NbCo2 [I41/amd]
functional: PBE
electronic density of states near the Fermi level (within about 0.4 eV): 1.591 states/eV per atom

CuBiOTe(100) slab [P4/nmm], 10.0 Å thick
functional: PBE+rVV10L
WF: 3.86 eV

greenockite (cadmium(II) sulfide), (11-20) facet, 10.5 Å thick
functional: SCAN
conduction band minimum below the vacuum level: 4.27 eV
lab value: CdS (P63mc): electron affinity 4.5 eV (approximate value)

K4SnTe4 [P-43m], As substituting for Te, 25% As
functional: r²SCAN0
remark: doubtful
computed maximum gap around the Fermi energy: 0.792 eV

Nb2O5 (niobia) [P21/m]
functional: HSE06@PBE
computed direct band gap: 4.819 eV
lab value: Nb2O5 (orthorhombic T-phase, Pbam): band gap 3.42 eV (powder, UV-vis spectroscopy)

1T-hafnium disulphide, freestanding sheet, number of layers: 1
functional: PBE
conduction band minimum below the vacuum level: 5.10 eV

SnGeO4 [P21/c]
functional: SevenNet-0+D3(BJ) (machine-learned potential)
volume per atom: 10.9 A^3/atom

CaHF [F-43m]
functional: PET-MAD-S 1.6 (machine-learned potential)
ΔHf: -2.44 eV/atom

La2Ni2I(11-20) slab [P-6m2], 8.1 Å thick
functional: r2SCAN
WF: 2.96 eV

ThPd(001) slab [Pnma], 5.8 Å thick
functional: r2SCAN
WF: 2.92 eV

Na2Bi2S3O [Imm2]
functional: HSE06@PBE
computed electronic band gap: 0.44 eV

VIr3 [Pm-3m], neutral H_{i} center, supercell of 32 atoms
functional: r2SCAN
electronic density of states near the Fermi level (within about 0.4 eV): 0.584 states/eV per atom